{"formula": "tetragonal Ge₂CO₂", "sg": "I-4m2", "xc": "LDA", "heat of formation [eV/atom]": -0.8}
{"formula": "cubic InAuRbCsCl₆", "sg": "F-43m", "xc": "PET-MAD-S 1.6 (machine-learned potential)", "heat of formation [eV/atom]": -1.5}
{"formula": "hexagonal SnSc₂CdO₆", "sg": "P-6m2", "xc": "SCAN", "remark": "doubtful: it includes the strain energy of another functional's geometry", "heat of formation [eV/atom]": -2.5}
{"formula": "Sr11Eu3Sn3As12", "sg": "R3", "xc": "PBE+U", "heat of formation [eV/atom]": -1.0}
{"formula": "rhombohedral Zn₅Mg₂STe₆", "sg": "R3m", "xc": "SevenNet-0+D3(BJ) (machine-learned potential)", "heat of formation [eV/atom]": -0.5}
{"formula": "4Hc-tantalum(IV) selenide", "sg": "P6₃mc", "xc": "PBE+D3(BJ)", "heat of formation [eV/atom]": -0.8}
{"formula": "cubic Ir₄ScLiO₈", "sg": "F-43m", "xc": "MACE-MPA-0 (machine-learned potential)", "heat of formation [eV/atom]": -1.2}
{"formula": "hexagonal NiIr₈La₃", "sg": "P6₃/mmc", "xc": "PBE", "heat of formation [eV/atom]": -0.6}
{"formula": "monoclinic BiSbS₃", "sg": "Cm", "xc": "PET-OMAD-S (machine-learned potential)", "remark": "doubtful: it includes the strain energy of another functional's geometry", "heat of formation [eV/atom]": -0.3}
{"formula": "hexagonal calcium orthosilicate", "sg": "P6₃mc", "expt.": "Ca2SiO4 (β (larnite), P21/c): formation enthalpy = -3.339 eV/atom (298.15 K)", "xc": "r²SCAN+rVV10", "remark": "doubtful: it includes the strain energy of another functional's geometry", "heat of formation [eV/atom]": -3.2}
{"formula": "trigonal GaIn₃Te₂Se₂", "sg": "P3m1", "xc": "r²SCAN+D3(BJ)", "heat of formation [eV/atom]": -0.5}
{"formula": "tetragonal Ag₃Se₂", "sg": "P-42₁m", "xc": "PBEsol", "heat of formation [eV/atom]": 0.0}
{"formula": "trigonal titanium(IV) oxide", "sg": "P3₁21", "expt.": "TiO2 (P42/mnm): formation enthalpy = -3.261 eV/atom (298 K, CODATA review of thermochemical data)", "xc": "PBE", "remark": "doubtful: it includes the strain energy of another functional's geometry", "heat of formation [eV/atom]": -3.0}
{"formula": "hexagonal Pd₃Ge₂", "sg": "P-6m2", "xc": "PET-OMat-S (machine-learned potential)", "heat of formation [eV/atom]": -0.3}
{"formula": "orthorhombic Nb₂ZrHfO₈", "sg": "C222", "xc": "PBEsol", "heat of formation [eV/atom]": -3.0}
{"formula": "rhombohedral Zr₄HfS₁₀", "sg": "R-3m", "xc": "r²SCAN", "heat of formation [eV/atom]": -1.5}
{"formula": "tetragonal AgNaS", "sg": "I4/mmm", "xc": "PBE", "heat of formation [eV/atom]": -0.6}
{"formula": "Sc3In2N5", "sg": "I4/mmm", "xc": "PBEsol", "heat of formation [eV/atom]": -1.2}
{"formula": "monoclinic CoCs₃O₃", "sg": "P2₁/c", "xc": "PBE+U", "heat of formation [eV/atom]": -1.5}
{"formula": "W3MoSe6Te2", "sg": "Pmm2", "xc": "PET-OMat-S+D3(BJ) (machine-learned potential)", "heat of formation [eV/atom]": -0.5}
{"formula": "orthorhombic SnNi₇Co₂Gd₂", "sg": "Cmmm", "xc": "PBE+U", "heat of formation [eV/atom]": -0.3}
{"formula": "Hf2WMoSi8", "sg": "Cmm2", "xc": "PET-OMAD-S (machine-learned potential)", "heat of formation [eV/atom]": -0.5}
{"formula": "BaAg2S2", "sg": "P-3m1", "xc": "r²SCAN+D3(BJ)", "heat of formation [eV/atom]": -1.1}
{"formula": "rhombohedral NiPtTe₂", "sg": "R3m", "xc": "LDA", "heat of formation [eV/atom]": -0.3}